Computed values

Q: What does r²SCAN give for tetragonal C2N2NiTh4 [I4/mmm, no. 139]?
A: The G is 68 GPa and the Young's modulus is 178 GPa.

Task: estimate the r²SCAN result for orthorhombic HfMn2Se4 [Cmmm, no. 65].
Answer: G 30 GPa and Young's modulus 76 GPa

Task: estimate the r²SCAN result for Ti2NbMo [Immm].
Answer: G 57 GPa and Young's modulus 153 GPa

Task: estimate the GGA-PBEsol result for HoVO4 [I41/a].
Answer: G 63 GPa and Young's modulus 168 GPa

Q: What does r²SCAN give for quartz-type BO4P?
A: The G is 89 GPa and the Young's modulus is 204 GPa.

Task: estimate the r2SCAN+rVV10 result for cubic Pt3Se4Sr [Pm-3n, no. 223].
Answer: G 34 GPa and Young's modulus 92 GPa

When CuFeS2 (I-42d) is measured, the shear modulus is 26.94 GPa (tetragonal chalcopyrite, ceramic, 300 K, derived from ultrasonic sound velocities) and the Young's modulus is 69.9 GPa (tetragonal chalcopyrite, ceramic, 300 K, derived from ultrasonic sound velocities).
Q: What does r²SCAN give for tetragonal CuFeS2 [I-42d, no. 122]?
A: The G is 27 GPa and the Young's modulus is 73 GPa.

Task: estimate the r²SCAN result for hexagonal N2WZn [P6_3/mmc, no. 194].
Answer: G 126 GPa and Young's modulus 330 GPa

Task: estimate the r²SCAN result for K3MoN3 [Cmcm].
Answer: G 27 GPa and Young's modulus 70 GPa

Q: What does r2SCAN+U give for tetragonal AlCoMg30O32 [P4/mmm, no. 123]?
A: The G is 131 GPa and the Young's modulus is 313 GPa.

Task: estimate the r²SCAN result for trigonal Mo13N20V6 [P-31m, no. 162].
Answer: G 249.7 GPa and Young's modulus 606 GPa

Task: estimate the r²SCAN result for cubic Ta3W [Pm-3n, no. 223].
Answer: G 32 GPa and Young's modulus 93 GPa

Q: What does r²SCAN give for orthorhombic GePdY [Imm2, no. 44]?
A: The G is 52 GPa and the Young's modulus is 133 GPa.

Task: estimate the r²SCAN result for monoclinic C3Li4 [C2/m, no. 12].
Answer: G 43 GPa and Young's modulus 104 GPa

Task: estimate the r2SCAN+U+rVV10 result for monoclinic LiNi3O6 [C2/m, no. 12].
Answer: G 54 GPa and Young's modulus 135 GPa

Task: estimate the r²SCAN result for ZrMnFe [Cmcm].
Answer: G 65 GPa and Young's modulus 162 GPa